Relaxed structures from a DFT study of interstitial Mn in HfSiO4 (I41/amd)

They can include metastable forms and reference structures, such as a clean host or a free molecule. Learned potentials proposed many of the starting structures, and made any amorphous part.

A periodic cell (Hf42MnO168Si42, charge +1, atomic moments summing to 3.8 μB), relaxed in r2SCAN:
253
Lattice="-13.1625 0 5.9708 -6.5812 -13.1625 0 3.2906 3.2906 14.927" pbc="T T T"
O -4.51 -8.242 0.336
Si -3.182 -5.043 0.735
O -6.58 -12.744 1.162
O -6.587 -10.317 1.161
O -9.873 -12.668 1.836
O -3.255 -6.211 1.846
O -2.983 -3.802 1.803
Mn -4.893 -3.313 1.815
Si -6.584 -11.531 2.244
Si -6.703 -5.039 2.239
Hf -3.167 -1.518 2.265
O -7.799 -8.226 2.657
O -5.367 -8.236 2.652
O -1.144 -1.644 2.654
O -5.383 -1.516 2.682
O -5.384 -4.927 3.233
O -11.951 -11.511 3.319
O -7.8 -11.518 3.324
O -7.838 -5.014 3.365
Hf -9.874 -11.486 3.742
Si -6.58 -8.231 3.736
Hf -9.902 -4.936 3.745
Si -6.629 -1.602 3.742
Hf -3.208 -4.993 3.763
O -9.872 -2.864 4.143
O -3.307 -2.866 4.107
O -9.874 -9.432 4.15
O -9.885 -7.003 4.152
O -3.291 -7.031 4.16
O -3.24 -0.415 4.161
O -13.163 -9.438 4.812
O -6.583 -9.442 4.819
O -13.151 -7.009 4.813
O -6.562 -7.003 4.806
O -6.594 -2.862 4.771
O -6.619 -0.413 4.836
O 0.021 -0.434 4.821
Hf -13.169 -11.502 5.232
Hf -6.585 -11.518 5.229
Si -9.875 -8.219 5.232
Hf -13.141 -4.945 5.215
Hf -6.594 -4.937 5.246
Si -3.289 -1.66 5.214
Si -9.869 -1.649 5.224
O -17.674 -11.526 5.636
O -15.241 -11.521 5.636
O -11.091 -11.517 5.637
O -8.659 -11.504 5.641
O -11.083 -4.936 5.644
O -4.499 -4.938 5.606
O -2.074 -4.943 5.638
O -8.654 -4.929 5.655
O -15.239 -8.237 6.301
O -11.09 -8.227 6.312
O -8.655 -8.218 6.306
O -4.513 -8.239 6.309
O -11.083 -1.656 6.302
O -8.649 -1.656 6.3
O -2.075 -1.677 6.296
O -4.513 -1.649 6.284
Si -16.456 -11.535 6.714
Si -9.876 -11.518 6.72
Hf -13.163 -8.229 6.721
Hf -6.584 -8.232 6.722
Si -9.869 -4.939 6.73
Si -3.3 -4.939 6.716
Hf -13.138 -1.652 6.718
Hf -6.579 -1.636 6.722
O -13.166 -10.302 7.132
O -6.589 -10.302 7.135
O -13.159 -6.158 7.135
O -6.574 -6.146 7.126
O -13.161 -3.73 7.133
O -6.568 -3.72 7.119
O -6.578 0.429 7.138
O -0.015 0.427 7.134
O -16.457 -10.322 7.797
O -9.878 -10.305 7.803
O -9.871 -6.158 7.802
O -3.301 -6.157 7.79
O -9.866 -3.722 7.803
O -3.301 -3.722 7.791
O -9.868 0.414 7.794
O -3.293 0.422 7.794
Si -13.165 -11.516 8.215
Hf -16.453 -8.276 8.216
Hf -9.875 -8.231 8.215
Hf -3.296 -8.233 8.214
Si -13.138 -4.944 8.216
Si -6.574 -4.932 8.211
Hf -9.852 -1.654 8.212
Hf -3.286 -1.648 8.205
Si -0.016 1.643 8.213
O -14.381 -8.237 8.627
O -11.948 -8.228 8.626
O -7.801 -8.227 8.624
O -5.371 -8.227 8.625
O -11.904 -1.654 8.629
O -7.782 -1.65 8.62
O -5.353 -1.647 8.62
O -1.218 -1.647 8.62
O -18.529 -11.527 9.291
O -14.383 -11.519 9.293
O -11.949 -11.516 9.294
O -14.336 -4.977 9.325
O -11.923 -4.936 9.292
O -7.791 -4.934 9.286
O -5.359 -4.933 9.289
O -1.228 1.645 9.298
O 1.198 1.643 9.296
Hf -16.458 -11.535 9.705
Si -13.162 -8.231 9.706
Si -6.586 -8.228 9.706
Hf -9.859 -4.941 9.706
Hf -3.289 -4.943 9.701
Si -13.107 -1.65 9.716
Si -6.568 -1.647 9.703
Si -0.004 -1.644 9.702
Hf -3.299 1.643 9.707
O -16.458 -9.459 10.118
O -9.875 -9.449 10.123
O -9.869 -7.014 10.117
O -3.295 -7.014 10.115
O -9.856 -2.869 10.121
O -3.276 -2.866 10.12
O -9.863 -0.436 10.118
O -3.279 -0.433 10.12
O -13.163 -9.447 10.785
O -6.59 -9.444 10.787
O -13.159 -7.017 10.79
O -6.583 -7.012 10.785
O -13.139 -2.871 10.786
O -6.571 -2.863 10.781
O -6.574 -0.432 10.782
O -0.012 -0.43 10.789
Si -16.458 -8.251 11.206
Si -9.875 -8.229 11.197
Si -3.297 -8.229 11.196
Hf -13.133 -4.945 11.208
Hf -6.576 -4.938 11.196
Si -9.868 -1.652 11.197
Si -3.278 -1.649 11.197
Hf -6.592 1.645 11.193
Hf -0.013 1.649 11.201
O -17.678 -11.521 11.607
O -15.246 -11.523 11.609
O -11.076 -4.938 11.61
O -8.647 -4.935 11.609
O -4.505 -4.944 11.606
O -2.073 -4.949 11.603
O -4.518 1.632 11.614
O -2.081 1.635 11.623
O 2.055 1.645 11.617
O -15.24 -8.237 12.28
O -11.091 -8.221 12.278
O -8.662 -8.226 12.281
O -4.513 -8.235 12.277
O -11.086 -1.65 12.276
O -8.654 -1.646 12.277
O -4.499 -1.649 12.278
O -2.076 -1.644 12.304
Hf -13.167 -8.227 12.688
Hf -6.586 -8.222 12.689
Si -9.861 -4.927 12.689
Si -3.287 -4.95 12.682
Hf -13.16 -1.648 12.69
Hf -6.592 -1.648 12.681
Hf 0.013 -1.649 12.67
Si -9.883 1.644 12.687
Si -3.303 1.636 12.691
O -13.189 -10.3 13.095
O -6.611 -10.301 13.111
O -13.16 -6.152 13.102
O -6.583 -6.15 13.101
O -13.16 -3.722 13.102
O -6.579 -3.718 13.096
O -6.602 0.427 13.1
O 0.007 0.417 13.13
O -16.468 -10.303 13.768
O -9.905 -10.294 13.763
O -3.291 -6.162 13.767
O -9.87 -6.142 13.769
O -9.87 -3.712 13.766
O -3.281 -3.728 13.755
O -9.888 0.429 13.766
O -3.305 0.434 13.796
Hf -9.881 -8.196 14.172
Hf -3.294 -8.239 14.179
Si -13.161 -4.936 14.183
Si -6.582 -4.931 14.179
Hf -3.325 -1.672 14.158
Hf -9.876 -1.64 14.177
Si -6.633 1.647 14.169
Si -0.006 1.65 14.191
O -14.386 -8.225 14.593
O -11.953 -8.224 14.592
O -7.807 -8.207 14.597
O -5.37 -8.212 14.592
O -5.38 -1.657 14.577
O -11.949 -1.643 14.596
O -7.806 -1.638 14.591
O -1.21 -1.604 14.698
O -14.381 -4.937 15.258
O -11.947 -4.932 15.265
O -7.799 -4.921 15.258
O -5.364 -4.934 15.257
O -7.834 1.645 15.26
O -1.24 1.636 15.275
O -5.421 1.665 15.252
O 1.219 1.694 15.264
Hf -3.402 1.742 15.638
Si -13.17 -8.225 15.672
Si -6.586 -8.178 15.668
Hf -3.295 -4.978 15.666
Hf -9.871 -4.922 15.674
Si -6.593 -1.638 15.668
Hf -9.898 1.648 15.672
O -16.462 -9.445 16.088
O -9.899 -9.402 16.07
O -9.875 -6.986 16.089
O -9.87 -2.855 16.081
O -3.342 -2.906 16.059
O -3.499 -0.463 16.115
O -9.875 -0.421 16.082
O -13.175 -9.442 16.753
O -13.166 -7.01 16.752
O -6.585 -6.971 16.753
O -13.171 -2.859 16.756
O -6.583 -2.851 16.752
O -6.581 -0.424 16.751
Si -9.879 -8.198 17.17
Hf -13.164 -4.941 17.166
Hf -6.585 -4.919 17.168
Si -9.876 -1.638 17.155
Hf -6.622 1.65 17.168
O -11.093 -4.923 17.586
O -8.658 -4.926 17.578
O -8.675 1.639 17.584
O -4.534 1.683 17.567
O -15.243 -8.23 18.247
O -11.094 -8.217 18.247
O -11.092 -1.639 18.227
O -8.664 -1.642 18.243
Hf -13.169 -8.227 18.657
Si -9.872 -4.931 18.659
Si -9.89 1.64 18.664
O -13.165 -6.155 19.067
O -13.193 -3.718 19.079
O -6.589 2.859 19.072
O -9.887 0.422 19.744
O -9.872 2.855 19.742
Si -13.168 -4.945 20.151
O -11.915 -1.751 20.505

A periodic cell (Hf16MnO64Si16, atomic moments summing to 2.9 μB), relaxed in r2SCAN with forces of up to 0.12 eV/Å left:
97
Lattice="6.5812 -6.5812 5.9708 6.5812 6.5812 5.9708 -6.5812 -6.5812 5.9708" pbc="T T T"
O -1.279 -1.53 2.581
O 1.161 -1.591 2.697
Si -0.144 -1.512 3.711
Hf 3.279 1.68 3.713
O 3.293 -0.376 4.134
Mn 1.615 -3.278 4.207
O 3.584 -2.784 4.181
O -0.302 -2.755 4.773
O -0.056 -0.346 4.816
Hf -0.061 -4.952 5.243
Si 3.366 -1.553 5.239
O 2.091 -4.952 5.627
O 4.535 -4.963 5.646
O -4.539 -4.904 5.636
O -2.126 -4.906 5.631
O 2.067 1.672 5.629
O 4.5 1.672 5.628
O 2.072 -1.647 6.241
O 4.521 -1.532 6.356
Si -3.326 -4.91 6.712
Si 3.306 -4.924 6.704
Hf -0.046 -1.595 6.718
Hf 6.586 -1.619 6.715
Si 3.283 1.672 6.709
Hf 6.558 4.97 6.689
O -0.007 -6.123 7.141
O 6.589 -6.126 7.12
O 0.001 -3.678 7.109
O 6.567 -3.685 7.123
O 6.546 0.452 7.089
O 6.567 2.894 7.142
O -3.312 -6.128 7.788
O 3.272 -6.126 7.796
O -3.314 -3.692 7.786
O 3.302 -3.69 7.77
O 3.266 0.453 7.786
O 3.29 2.892 7.782
Hf -3.27 -8.193 8.203
Hf 3.248 -8.199 8.186
Si -0.003 -4.89 8.199
Si 6.574 -4.905 8.195
Hf 3.286 -1.616 8.218
Si 6.54 1.643 8.185
O -1.208 -8.165 8.586
O 1.206 -8.202 8.616
O -1.221 -1.62 8.609
O 1.206 -1.618 8.597
O 5.352 -1.617 8.635
O 7.782 -1.614 8.61
O 7.776 1.521 9.236
O -1.224 -4.889 9.273
O 1.212 -4.891 9.278
O 5.354 -4.906 9.269
O 7.786 -4.906 9.279
O 5.333 1.645 9.266
Si -0.011 -8.193 9.69
Hf 3.285 -4.907 9.691
Si -0.001 -1.618 9.687
Si 6.572 -1.621 9.698
Hf 9.954 1.587 9.655
Hf 3.285 1.677 9.706
O 3.276 -9.406 10.103
O 3.28 -6.973 10.116
O 9.85 -2.864 10.105
O 3.269 -2.833 10.108
O 9.85 -0.465 10.078
O 3.263 -0.406 10.116
O -0.016 -9.403 10.774
O -0.014 -6.973 10.757
O -0.007 -2.832 10.769
O 6.579 -2.841 10.768
O 0.004 -0.405 10.767
O 6.561 -0.434 10.8
Hf 0 -11.484 11.179
Si 3.274 -8.195 11.185
Hf -0.009 -4.908 11.18
Hf 6.575 -4.878 11.191
Si 3.265 -1.621 11.195
Si 9.851 -1.648 11.177
O 2.062 -4.906 11.602
O 4.501 -4.885 11.591
O 11.073 -1.631 12.24
O 2.056 -8.199 12.26
O 4.476 -8.181 12.286
O 2.055 -1.629 12.285
O 4.487 -1.624 12.27
O 8.641 -1.631 12.263
Si 3.287 -4.903 12.672
Hf 6.567 -1.607 12.677
O 6.596 -6.117 13.095
O 6.593 -3.68 13.088
O 3.323 -6.143 13.722
O 3.289 -3.691 13.757
Hf 3.273 -8.206 14.166
Si 6.619 -4.896 14.166
O 7.829 -4.894 15.243
O 5.428 -4.898 15.252

A periodic cell (Hf42MnO168Si42, atomic moments summing to 2.9 μB), relaxed in r2SCAN with forces of up to 0.11 eV/Å left:
253
Lattice="-13.1625 0 5.9708 -6.5812 -13.1625 0 3.2906 3.2906 14.927" pbc="T T T"
O -4.505 -8.223 0.332
Si -3.294 -4.929 0.747
O -6.573 -12.726 1.157
O -6.583 -10.294 1.155
O -9.893 -12.727 1.823
O -3.3 -6.148 1.823
O -3.3 -3.711 1.824
Si -6.583 -11.507 2.237
Si -6.585 -4.932 2.24
Hf -3.333 -1.635 2.223
O -1.271 -1.55 2.591
O -7.797 -8.221 2.652
O -5.364 -8.219 2.651
O -5.389 -1.637 2.651
O -11.951 -11.517 3.32
O -7.804 -11.502 3.312
O -7.804 -4.931 3.316
O -5.37 -4.928 3.32
Hf -9.877 -11.511 3.729
Si -6.581 -8.211 3.729
Hf -9.874 -4.935 3.735
Hf -3.301 -4.927 3.741
Si -6.602 -1.64 3.733
O -9.874 -9.44 4.14
O -3.3 -7.004 4.149
O -3.308 -2.847 4.139
O -3.301 -0.419 4.148
O -9.871 -7.008 4.151
O -9.89 -2.859 4.155
O -13.164 -9.445 4.808
O -6.58 -9.425 4.811
O -13.159 -7.012 4.8
O -6.587 -6.998 4.809
O -6.599 -2.856 4.809
O -6.595 -0.425 4.811
O -0.044 -0.366 4.826
Hf -13.166 -11.515 5.225
Hf -6.586 -11.479 5.233
Si -9.871 -8.228 5.225
Hf -13.167 -4.942 5.222
Hf -6.589 -4.928 5.22
Si -9.894 -1.645 5.238
Si -3.306 -1.636 5.226
O -17.673 -11.51 5.636
O -15.243 -11.515 5.641
O -11.093 -11.516 5.636
O -8.659 -11.506 5.638
O -11.094 -4.939 5.647
O -8.659 -4.922 5.629
O -4.533 -4.929 5.644
O -2.124 -4.925 5.635
O -15.238 -8.227 6.304
O -11.09 -8.232 6.302
O -8.652 -8.241 6.3
O -4.512 -8.221 6.306
O -11.101 -1.649 6.332
O -8.67 -1.641 6.313
O -4.523 -1.644 6.301
O -2.104 -1.612 6.328
Si -16.46 -11.512 6.719
Si -9.877 -11.519 6.715
Hf -13.164 -8.238 6.711
Hf -6.583 -8.214 6.719
Si -9.869 -4.933 6.717
Si -3.318 -4.932 6.724
Hf -13.184 -1.643 6.702
Hf -6.584 -1.639 6.714
O -13.17 -10.305 7.13
O -6.583 -10.291 7.134
O -13.203 -6.166 7.096
O -6.566 -6.145 7.128
O -6.565 -3.71 7.125
O -6.58 0.431 7.125
O 0.002 0.438 7.14
O -13.172 -3.72 7.155
O -16.457 -10.294 7.797
O -9.877 -10.306 7.796
O -9.824 -6.176 7.763
O -3.292 -6.152 7.8
O -9.864 -3.719 7.8
O -3.292 -3.714 7.8
O -9.878 0.434 7.797
O -3.3 0.428 7.797
Si -13.167 -11.52 8.21
Si -6.585 -11.507 8.215
Hf -16.452 -8.216 8.211
Hf -9.874 -8.243 8.21
Hf -3.292 -8.225 8.213
Si -13.202 -4.973 8.197
Si -6.531 -4.926 8.203
Hf -9.838 -1.632 8.216
Hf -3.296 -1.645 8.213
O -14.381 -8.233 8.624
O -11.953 -8.242 8.616
O -7.794 -8.229 8.62
O -5.363 -8.221 8.623
O -7.772 -1.609 8.6
O -5.354 -1.648 8.629
O -1.209 -1.643 8.62
O -11.989 -1.626 8.683
O -11.962 -5.096 9.245
O -18.532 -11.5 9.29
O -14.385 -11.52 9.288
O -11.951 -11.529 9.289
O -14.409 -4.964 9.279
O -7.718 -4.923 9.296
O -5.318 -4.931 9.283
O -1.222 1.645 9.291
O 1.211 1.656 9.295
Hf -16.457 -11.494 9.701
Si -13.164 -8.25 9.704
Si -6.58 -8.226 9.702
Hf -9.777 -5.031 9.671
Hf -3.269 -4.938 9.708
Si -6.573 -1.645 9.704
Si 0.013 -1.645 9.698
Si -13.294 -1.537 9.693
Hf -3.298 1.631 9.701
O -9.876 -9.486 10.123
O -16.453 -9.433 10.117
O -9.878 -7.084 10.096
O -3.282 -7.011 10.119
O -3.276 -2.865 10.12
O -9.859 -0.393 10.113
O -3.286 -0.437 10.117
Mn -11.542 -3.324 10.211
O -9.577 -2.804 10.158
O -13.163 -9.471 10.778
O -6.584 -9.443 10.78
O -13.176 -7.06 10.807
O -6.57 -7.012 10.783
O -6.572 -2.854 10.791
O -13.454 -2.776 10.759
O -6.581 -0.431 10.784
O 0.008 -0.428 10.776
Si -9.878 -8.268 11.198
Si -16.457 -8.219 11.199
Si -3.291 -8.228 11.198
Hf -13.219 -4.996 11.223
Hf -6.559 -4.935 11.191
Si -3.28 -1.651 11.197
Si -9.786 -1.574 11.219
Hf -6.586 1.637 11.2
Hf -0.011 1.648 11.194
O -17.675 -11.502 11.61
O -15.241 -11.515 11.616
O -11.057 -4.994 11.612
O -8.611 -4.99 11.625
O -4.492 -4.934 11.61
O -2.059 -4.935 11.613
O -4.515 1.629 11.611
O -2.08 1.632 11.611
O 2.065 1.642 11.611
O -11.08 -1.669 12.221
O -11.089 -8.251 12.283
O -15.244 -8.231 12.282
O -8.659 -8.242 12.274
O -4.507 -8.23 12.278
O -8.629 -1.556 12.341
O -4.495 -1.646 12.279
O -2.065 -1.647 12.275
Si -16.461 -11.512 12.692
Hf -13.166 -8.236 12.691
Hf -6.583 -8.224 12.685
Si -9.838 -4.958 12.687
Si -3.278 -4.936 12.69
Hf -13.198 -1.623 12.698
Hf -6.557 -1.642 12.707
Hf 0.005 -1.644 12.688
Si -3.298 1.637 12.688
O -13.17 -10.304 13.106
O -6.596 -10.3 13.095
O -13.17 -6.163 13.125
O -6.558 -6.155 13.107
O -13.151 -3.715 13.086
O -6.571 -3.716 13.104
O -6.576 0.427 13.11
O -0.016 0.428 13.093
O -9.844 -3.721 13.749
O -16.459 -10.299 13.774
O -9.881 -10.31 13.769
O -9.858 -6.161 13.783
O -3.284 -6.151 13.768
O -3.281 -3.718 13.768
O -9.896 0.432 13.772
O -3.298 0.423 13.77
Hf -9.874 -8.235 14.182
Hf -3.293 -8.223 14.179
Si -13.149 -4.925 14.178
Si -6.57 -4.935 14.18
Hf -9.863 -1.646 14.196
Hf -3.283 -1.646 14.187
Si -6.59 1.644 14.186
Si -0.018 1.645 14.171
O -14.382 -8.235 14.598
O -11.948 -8.233 14.6
O -7.8 -8.223 14.589
O -5.367 -8.231 14.595
O -11.943 -1.646 14.577
O -7.793 -1.65 14.616
O -5.357 -1.643 14.602
O -1.217 -1.641 14.593
O 1.201 1.642 15.239
O -14.364 -4.922 15.26
O -11.933 -4.927 15.256
O -7.788 -4.935 15.258
O -5.357 -4.931 15.263
O -7.808 1.642 15.263
O -5.375 1.648 15.265
O -1.233 1.648 15.255
Si -13.166 -8.229 15.677
Si -6.586 -8.221 15.671
Hf -9.86 -4.94 15.67
Hf -3.287 -4.931 15.673
Si -6.573 -1.644 15.685
Hf -9.88 1.647 15.676
Hf -3.309 1.645 15.671
O -16.456 -9.445 16.091
O -9.877 -9.444 16.087
O -9.873 -7.012 16.09
O -9.871 -2.863 16.084
O -3.287 -2.858 16.089
O -9.874 -0.431 16.088
O -3.292 -0.424 16.09
O -6.583 -7.004 16.749
O -13.152 -2.86 16.749
O -13.17 -9.444 16.76
O -13.163 -7.008 16.751
O -6.572 -2.861 16.761
O -6.579 -0.426 16.762
Si -9.876 -8.228 17.168
Hf -13.152 -4.935 17.166
Hf -6.577 -4.932 17.166
Si -9.869 -1.649 17.167
Hf -6.595 1.646 17.171
O -11.084 -4.941 17.574
O -8.651 -4.94 17.575
O -8.666 1.643 17.583
O -4.527 1.65 17.583
O -15.238 -8.228 18.249
O -11.093 -8.23 18.246
O -11.086 -1.647 18.245
O -8.655 -1.646 18.247
Hf -13.165 -8.224 18.661
Si -9.868 -4.94 18.653
Si -9.882 1.642 18.661
O -13.159 -6.152 19.072
O -13.156 -3.717 19.071
O -6.6 2.862 19.083
O -9.878 0.427 19.744
O -9.877 2.859 19.741
Si -13.161 -4.934 20.149
O -11.95 -1.636 20.563

A periodic cell (Hf16MnO64Si16, charge +4, net moment 3 μB), relaxed in HSE06 with forces of up to 0.23 eV/Å left:
97
Lattice="6.5812 -6.5812 5.9708 6.5812 6.5812 5.9708 -6.5812 -6.5812 5.9708" pbc="T T T"
Mn 1.643 0.142 1.498
O -1.177 -1.697 2.627
O 1.272 -1.35 2.624
Si -0.001 -1.568 3.736
Hf 3.401 1.676 3.786
O 3.347 -0.447 4.135
O 3.318 -2.875 4.182
O 0.1 -2.82 4.745
O -0.018 -0.365 4.81
Hf 0.029 -4.922 5.199
Si 3.303 -1.631 5.254
O -2.107 -4.864 5.533
O 2.065 1.636 5.543
O 4.471 -4.97 5.645
O 4.508 1.676 5.636
O 2.066 -4.944 5.663
O -4.624 -5.176 6.122
O 2.081 -1.63 6.309
O 4.513 -1.635 6.321
Hf 6.367 4.766 6.611
Si 3.269 -4.932 6.748
Si -3.117 -4.846 6.734
Hf 0.007 -1.645 6.725
Hf 6.579 -1.63 6.739
Si 3.252 1.651 6.667
O -0.05 -6.141 7.115
O -0.015 -3.722 7.108
O 6.411 -3.727 7.091
O 6.592 0.423 7.12
O 6.656 2.839 7.125
O 6.426 -6.199 7.178
O 3.253 2.864 7.748
O -3.139 -6.199 7.76
O 3.336 -6.141 7.824
O -3.125 -3.727 7.848
O 3.301 -3.722 7.83
O 3.264 0.448 7.754
Hf 3.27 -8.206 8.233
Si 0.017 -4.931 8.19
Si 6.403 -4.846 8.205
Hf 3.28 -1.645 8.214
Si 6.617 1.618 8.199
Hf -3.082 -8.396 8.327
O 1.247 -8.195 8.623
O 7.775 -1.693 8.62
O -1.226 -1.636 8.617
O 1.206 -1.63 8.629
O -1.133 -8.263 8.653
O 5.345 -1.662 8.654
O 7.91 -5.176 8.816
O 5.391 1.663 9.24
O -1.185 -4.969 9.293
O 1.22 -4.944 9.276
O 7.803 1.621 9.298
O 5.393 -4.864 9.406
Hf 3.361 1.66 9.56
Si 0.083 -8.235 9.731
Hf 3.258 -4.922 9.739
Si 6.57 -1.663 9.713
Si -0.017 -1.632 9.685
Hf 9.842 1.593 9.736
O 3.244 -9.471 10.121
O 3.313 -7.022 10.126
O 9.811 -2.873 10.121
O 3.304 -0.365 10.129
O 9.841 -0.447 10.114
O 3.186 -2.82 10.193
O 0.056 -9.454 10.788
O 0.027 -7.028 10.795
O -0.032 -2.875 10.756
O 6.624 -2.89 10.788
O -0.06 -0.447 10.803
O 6.554 -0.441 10.783
Hf -0.116 -11.487 11.152
Si 3.297 -8.244 11.196
Hf 0.025 -4.988 11.174
Si 9.784 -1.654 11.178
Si 3.287 -1.568 11.203
Hf 6.507 -4.921 11.349
O 2.065 -4.961 11.611
O 4.477 -4.918 11.669
O 2.092 -8.273 12.289
O 4.522 -8.243 12.256
O 4.463 -1.698 12.312
O 11.001 -1.681 12.256
O 8.621 -1.614 12.286
O 2.013 -1.35 12.314
Si 3.25 -4.964 12.71
Hf 6.598 -1.624 12.675
O 6.603 -6.133 13.155
O 6.614 -3.717 13.161
O 3.276 -6.158 13.789
O 3.211 -3.742 13.785
Hf 3.288 -8.212 14.171
Si 6.616 -4.93 14.242
O 5.359 -4.905 15.273
O 7.802 -4.944 15.366

A periodic cell (Hf16MnO64Si16, charge +3, net moment 4 μB), relaxed in HSE06 with forces of up to 0.13 eV/Å left:
97
Lattice="6.5812 -6.5812 5.9708 6.5812 6.5812 5.9708 -6.5812 -6.5812 5.9708" pbc="T T T"
Mn 1.658 0.201 1.525
O -1.202 -1.708 2.643
O 1.238 -1.536 2.64
Si 0 -1.625 3.737
Hf 3.383 1.683 3.783
O 3.311 -0.443 4.111
O 3.325 -2.874 4.177
O 0.051 -2.846 4.793
O -0.011 -0.395 4.792
Hf 0.037 -4.933 5.206
Si 3.294 -1.626 5.239
O 4.491 -4.961 5.645
O -2.048 -4.85 5.551
O 2.066 1.636 5.568
O 4.499 1.661 5.643
O 2.083 -4.942 5.659
O -4.544 -5.017 5.884
O 2.075 -1.633 6.301
O 4.505 -1.616 6.309
Si 3.288 -4.932 6.743
Si -3.136 -4.798 6.688
Hf 0.001 -1.654 6.727
Hf 6.577 -1.627 6.725
Si 3.254 1.648 6.692
Hf 6.413 4.77 6.658
O -0.031 -6.149 7.123
O -0.002 -3.726 7.129
O 6.435 -3.712 7.093
O 6.59 0.416 7.126
O 6.622 2.821 7.125
O 6.432 -6.169 7.189
O -3.129 -6.143 7.734
O 3.329 -6.142 7.821
O -3.149 -3.701 7.837
O 3.304 -3.72 7.822
O 3.258 0.444 7.776
O 3.254 2.86 7.771
Hf 3.271 -8.217 8.235
Si 0.012 -4.94 8.199
Si 6.411 -4.827 8.217
Hf 3.281 -1.639 8.214
Si 6.598 1.608 8.211
Hf -3.128 -8.397 8.296
O -1.16 -8.253 8.644
O 1.235 -8.206 8.623
O 5.351 -1.667 8.646
O 7.78 -1.683 8.621
O -1.221 -1.634 8.634
O 1.208 -1.631 8.636
O 7.881 -5.095 8.918
O -1.192 -4.96 9.299
O 1.213 -4.948 9.287
O 5.373 1.643 9.251
O 7.799 1.626 9.297
O 5.368 -4.858 9.394
Hf 3.325 1.656 9.623
Si 0.057 -8.23 9.719
Hf 3.251 -4.924 9.739
Si 6.574 -1.667 9.709
Si -0.008 -1.631 9.703
Hf 9.855 1.603 9.735
O 3.252 -9.457 10.129
O 3.301 -7.015 10.126
O 9.828 -2.867 10.129
O 3.314 -0.388 10.136
O 9.848 -0.442 10.126
O 3.201 -2.834 10.178
O 0.035 -9.445 10.78
O 0.016 -7.022 10.786
O -0.021 -2.872 10.773
O 6.625 -2.897 10.776
O 6.561 -0.452 10.787
O -0.033 -0.443 10.819
Hf -0.069 -11.483 11.141
Si 3.292 -8.231 11.201
Hf 0.013 -4.98 11.185
Si 9.81 -1.651 11.192
Si 3.282 -1.594 11.209
Hf 6.522 -4.942 11.314
O 2.062 -4.956 11.62
O 4.483 -4.936 11.66
O 2.084 -8.253 12.288
O 4.513 -8.23 12.267
O 4.476 -1.71 12.303
O 11.026 -1.675 12.268
O 8.631 -1.625 12.287
O 2.041 -1.411 12.322
Si 3.259 -4.971 12.706
Hf 6.595 -1.639 12.679
O 6.589 -6.145 13.132
O 6.595 -3.725 13.136
O 3.275 -6.16 13.791
O 3.235 -3.753 13.782
Hf 3.29 -8.206 14.181
Si 6.595 -4.937 14.214
O 5.358 -4.92 15.266
O 7.791 -4.945 15.318

A periodic cell (Hf16MnO64Si16, charge +2, net moment 5 μB), relaxed in HSE06 with forces of up to 0.11 eV/Å left:
97
Lattice="6.5812 -6.5812 5.9708 6.5812 6.5812 5.9708 -6.5812 -6.5812 5.9708" pbc="T T T"
Mn 1.643 0.13 1.499
O -1.212 -1.712 2.645
O 1.224 -1.581 2.639
Si -0.006 -1.64 3.734
Hf 3.348 1.675 3.767
O 3.3 -0.446 4.11
O 3.317 -2.868 4.165
O 0.043 -2.853 4.797
O -0.025 -0.412 4.789
Hf 0.031 -4.932 5.209
Si 3.29 -1.629 5.233
O 2.078 -4.946 5.65
O 4.48 -4.927 5.625
O -2.038 -4.834 5.564
O 2.078 1.633 5.599
O 4.5 1.649 5.645
O -4.505 -5.011 5.815
O 2.074 -1.633 6.299
O 4.504 -1.621 6.302
Si 3.285 -4.934 6.732
Si -3.137 -4.825 6.706
Hf -0.002 -1.645 6.723
Hf 6.58 -1.625 6.725
Si 3.27 1.642 6.71
Hf 6.421 4.787 6.666
O -0.024 -6.148 7.132
O -0.003 -3.72 7.135
O 6.494 -3.688 7.113
O 6.588 0.421 7.125
O 6.594 2.824 7.124
O 6.318 -6.106 7.173
O -3.032 -6.106 7.766
O 3.31 -6.148 7.806
O -3.208 -3.688 7.826
O 3.289 -3.72 7.803
O 3.269 0.436 7.795
O 3.264 2.855 7.787
Hf 3.272 -8.224 8.232
Si 0.002 -4.934 8.206
Si 6.423 -4.825 8.232
Hf 3.287 -1.645 8.215
Si 6.587 1.614 8.211
Hf -3.134 -8.376 8.273
O -1.16 -8.263 8.643
O 1.235 -8.211 8.626
O 5.357 -1.652 8.639
O 7.786 -1.651 8.626
O -1.218 -1.621 8.637
O 1.212 -1.633 8.64
O 7.79 -5.01 9.124
O -1.194 -4.927 9.313
O 1.209 -4.945 9.288
O 5.368 1.637 9.259
O 7.798 1.638 9.286
O 5.324 -4.834 9.374
Si 0.054 -8.233 9.719
Hf 3.255 -4.933 9.73
Si 6.576 -1.65 9.707
Si -0.004 -1.629 9.706
Hf 3.309 1.645 9.665
Hf 9.861 1.613 9.723
O 3.253 -9.453 10.13
O 3.302 -7.019 10.123
O 3.243 -2.853 10.141
O 9.834 -2.863 10.126
O 3.311 -0.412 10.149
O 9.855 -0.438 10.13
O 0.033 -9.444 10.783
O 0.012 -7.019 10.779
O -0.031 -2.868 10.774
O 6.615 -2.872 10.78
O -0.014 -0.445 10.828
O 6.566 -0.438 10.786
Hf -0.061 -11.487 11.171
Si 3.291 -8.231 11.202
Hf 0.007 -4.969 11.186
Hf 6.558 -4.936 11.244
Si 9.814 -1.652 11.191
Si 3.292 -1.64 11.205
O 2.069 -4.944 11.623
O 4.5 -4.945 11.65
O 2.081 -8.232 12.283
O 4.51 -8.233 12.27
O 4.498 -1.712 12.293
O 11.027 -1.682 12.267
O 2.063 -1.58 12.3
O 8.633 -1.63 12.284
Si 3.28 -4.968 12.698
Hf 6.595 -1.643 12.678
O 6.599 -6.145 13.115
O 6.604 -3.726 13.122
O 3.279 -6.16 13.784
O 3.273 -3.757 13.785
Hf 3.287 -8.206 14.183
Si 6.598 -4.939 14.199
O 5.367 -4.932 15.264
O 7.79 -4.948 15.309
